compound & symmetry & case & functional & remark & result & experimental value \\
\hline
scandium indium niobium oxide ScInNb$_2$O$_8$ & P2$_1$ & superlattice with 2/2 periodicity & DFT (PBEsol) & - & VRH shear modulus G 66.71 GPa; Young's modulus (Voigt–Reuss–Hill average) 177.0 GPa; Poisson's ratio from the Hill-averaged bulk and shear moduli 0.327; polycrystalline longitudinal sound velocity 6.841 km/s; transverse wave speed c$_T$ in a polycrystalline solid 3.472 km/s; elastic Debye temperature θ$_D$ 508.3 K & - \\
AuZn$_2$ intermetallic & Fm$\bar{3}$m & - & rSCAN & - & computed band gap 0.00 eV & - \\
CdHgOTe & I2$_1$2$_1$2$_1$ & superlattice with 1/1 periodicity & SevenNet-l3i5 (machine-learned potential) & doubtful: it relaxed to a cell whose proportions differ from the given one's by over 8% & VRH shear modulus G 11.17 GPa; Young's modulus (Voigt–Reuss–Hill average) 31.56 GPa; maximum zone-centre vibrational frequency of the computational cell 359.4 cm⁻¹; Poisson's ratio from the Hill-averaged bulk and shear moduli 0.413; polycrystalline longitudinal sound velocity 3.161 km/s; transverse wave speed c$_T$ in a polycrystalline solid 1.218 km/s & - \\
Pt$_2$Cu$_3$Au$_3$ intermetallic & P2/c & superlattice with 2/2 periodicity & WC & - & electronic density of states near the Fermi level (within about 0.4 eV) 0.396 states/eV per atom & - \\
CaBiSbO$_4$ & Cm & superlattice with 1/1 periodicity & DFT (LDA) & - & photon energy at which the absorption coefficient reaches 10 μm⁻¹ 3.126 eV; reflectance at 589 nm 19.66 %; real refractive index (589 nm) 2.594; extinction coefficient at 589 nm 0.001; real refractive index (193 nm) 2.149; extinction coefficient at 193 nm 1.576 & - \\
barium titanium sulfide BaTiS$_3$ & Pm$\bar{3}$m & - & DFT (r2SCAN) & - & average volume per atom 22.4 Å³ per atom & BaTiS3 (P63/mmc): volume 22.92 Å³/atom (diffraction) \\
magnesium mercury cadmium selenide MgHgCd$_2$Se$_4$ & I$\bar{4}$ & superlattice with 1/1 periodicity & BLYP & - & average volume per atom 30.3 Å³ per atom & - \\
La$_2$Lu$_2$Ge$_2$O & I4/mmm & - & DFT (LDA) & doubtful: it includes the strain energy of another functional's geometry & enthalpy of formation -1.54 eV atom⁻¹ & - \\
Hf$_2$NiCu$_3$AlGa & P3m1 & superlattice with 1/1 periodicity & PET-OMat-S (machine-learned potential) & - & K$_0$ 134 GPa & - \\
La$_2$Y$_2$Mg$_2$AlGa & Pma2 & superlattice with 2/2 periodicity & DFT (PBEsol) & - & enthalpy of formation -0.30 eV atom⁻¹ & - \\
Mo6MgCd & Pm-3 & 1 + 1 superlattice & PET-OMat-S (machine-learned potential) & - & enthalpy of formation 0.36 eV atom⁻¹ & - \\
Au$_6$CuPdIn$_2$ intermetallic & P3m1 & superlattice with 1/1 periodicity & PBEsol+DMFT & - & largest lasting magnetic moment of any d shell in the paramagnetic regime 0.019 μ_B; largest equal-time local magnetic moment of any d shell 0.627 μ_B; quasiparticle mass enhancement 1.006 & - \\